{"formula": "Fe2TiSi", "sg": "Fm-3m", "xc": "hybrid DFT (HSE06)", "calculated smallest direct band-gap energy Eg,dir [eV]": 2.11, "measured": "Fe2TiSi (full Heusler L2_1, Fm-3m): band gap = 0.4 eV (film, 300 K, optical absorption)"}
{"formula": "Mg6Se5S", "sg": "C2/m", "xc": "hybrid DFT (HSE06)", "calculated smallest direct band-gap energy Eg,dir [eV]": 2.91}
{"formula": "Cs2MoS4", "sg": "Pnma", "xc": "hybrid DFT (HSE06)", "calculated smallest direct band-gap energy Eg,dir [eV]": 2.55}
{"formula": "Ga2Si2O7", "sg": "P-1", "xc": "hybrid DFT (HSE06)", "calculated smallest direct band-gap energy Eg,dir [eV]": 6.02}
{"formula": "trirutile Cr2WO6", "xc": "DFT (r2SCAN)", "calculated smallest direct band-gap energy Eg,dir [eV]": 1.45}
{"formula": "MnPd3O8", "sg": "P2/m", "xc": "hybrid DFT (HSE06)", "calculated smallest direct band-gap energy Eg,dir [eV]": 1.27}
{"formula": "Ca2CoIrO6", "sg": "P21/c", "xc": "hybrid DFT (HSE06)", "calculated smallest direct band-gap energy Eg,dir [eV]": 1.55, "ρ [g/cm³]": 6.19, "energy above the convex hull of competing phases [meV/atom]": 40}
{"formula": "RbNa2P", "sg": "Fm-3m", "xc": "hybrid DFT (HSE06)", "calculated smallest direct band-gap energy Eg,dir [eV]": 1.70}
{"formula": "Ag2Ga2TeS3", "sg": "C2", "xc": "hybrid DFT (HSE06)", "calculated smallest direct band-gap energy Eg,dir [eV]": 1.97}
{"formula": "AsP", "sg": "R3m", "xc": "hybrid DFT (HSE06)", "calculated smallest direct band-gap energy Eg,dir [eV]": 2.50, "measured": "AsP (alloy, Cmce): band gap = 0.23 eV (FTIR absorption)"}
{"formula": "KSbTeO6", "sg": "Imma", "xc": "hybrid DFT (HSE06)", "calculated smallest direct band-gap energy Eg,dir [eV]": 3.23}
{"formula": "orthorhombic CsMgH3", "xc": "hybrid DFT (HSE06)", "calculated smallest direct band-gap energy Eg,dir [eV]": 4.01}
{"formula": "SiP2O7", "sg": "P21/c", "xc": "hybrid DFT (HSE06)", "calculated smallest direct band-gap energy Eg,dir [eV]": 7.58}
{"formula": "normal spinel MgAl2O4", "xc": "hybrid DFT (HSE06)", "calculated smallest direct band-gap energy Eg,dir [eV]": 7.24}
{"formula": "ZnIrF6", "sg": "R-3", "xc": "hybrid DFT (HSE06)", "calculated smallest direct band-gap energy Eg,dir [eV]": 2.11}
{"formula": "Ti2VO4", "sg": "Imma", "xc": "HSEsol", "calculated smallest direct band-gap energy Eg,dir [eV]": 1.82, "ρ [g/cm³]": 4.62, "energy above the convex hull of competing phases [meV/atom]": 54}
{"formula": "RbKS2", "sg": "P-62m", "xc": "hybrid DFT (HSE06)", "calculated smallest direct band-gap energy Eg,dir [eV]": 2.83}
{"formula": "NaAlSiO4", "sg": "Pca21", "xc": "hybrid DFT (HSE06)", "calculated smallest direct band-gap energy Eg,dir [eV]": 6.59}
{"formula": "trirutile FeTa2O6", "xc": "hybrid DFT (HSE06)", "calculated smallest direct band-gap energy Eg,dir [eV]": 2.54}
{"formula": "SrS2", "sg": "I4/mcm", "xc": "hybrid DFT (HSE06)", "calculated smallest direct band-gap energy Eg,dir [eV]": 3.03}
{"formula": "Na2Bi4O7", "sg": "C2/c", "xc": "hybrid DFT (HSE06)", "calculated smallest direct band-gap energy Eg,dir [eV]": 3.79, "calculated band gap including spin-orbit coupling [eV]": 3.79}
{"formula": "LiAlTiO4", "sg": "Imma", "xc": "hybrid DFT (HSE06)", "calculated smallest direct band-gap energy Eg,dir [eV]": 4.34}
{"formula": "Rb2WO4", "sg": "C2/m", "xc": "hybrid DFT (HSE06)", "calculated smallest direct band-gap energy Eg,dir [eV]": 6.31, "calculated band gap including spin-orbit coupling [eV]": 6.17}
{"formula": "LiInTe2", "sg": "I-42d", "xc": "HSE06+D3", "calculated smallest direct band-gap energy Eg,dir [eV]": 2.47, "calculated band gap including spin-orbit coupling [eV]": 2.16, "ρ [g/cm³]": 5.08, "energy above the convex hull of competing phases [meV/atom]": -23, "measured": "band gap = 1.46 eV (chalcopyrite), band gap = 1.5 eV (tetragonal, direct), density = 4.87 g/cm³ (tetragonal)"}
{"formula": "Cs2CaBr4", "sg": "I4/mmm", "xc": "hybrid DFT (HSE06)", "calculated smallest direct band-gap energy Eg,dir [eV]": 5.73}
{"formula": "MgSiAsP", "sg": "I212121", "xc": "hybrid DFT (HSE06)", "calculated smallest direct band-gap energy Eg,dir [eV]": 1.89}
{"formula": "double perovskite Sr2CdTeO6", "xc": "HSEsol", "calculated smallest direct band-gap energy Eg,dir [eV]": 3.78, "ρ [g/cm³]": 6.36, "energy above the convex hull of competing phases [meV/atom]": -30, "measured": "band gap = 3.8 eV (powder, diffuse reflectance)"}
{"formula": "CaMg3O4", "sg": "Cmmm", "xc": "hybrid DFT (HSE06)", "calculated smallest direct band-gap energy Eg,dir [eV]": 5.81}
{"formula": "NH4Fe3(SO4)2(OH)6", "sg": "C2", "xc": "r²SCAN+U+rVV10", "calculated smallest direct band-gap energy Eg,dir [eV]": 2.62}
{"formula": "YInSe2", "sg": "R-3m", "xc": "hybrid DFT (HSE06)", "calculated smallest direct band-gap energy Eg,dir [eV]": 2.06}
{"formula": "SrB2O4", "sg": "Pbcn", "xc": "hybrid DFT (HSE06)", "calculated smallest direct band-gap energy Eg,dir [eV]": 6.93}
{"formula": "PtIn6Ga2O8", "sg": "Fm-3m", "xc": "hybrid DFT (HSE06)", "calculated smallest direct band-gap energy Eg,dir [eV]": 1.63}